{"formula": "K4Nb6O17", "sg": "Pna21, orthorhombic", "xc": "PBE+D3", "cell volume per atom [Å³ per atom]": 15.6, "observed": "volume = 15.55 Å³/atom (diffraction)"}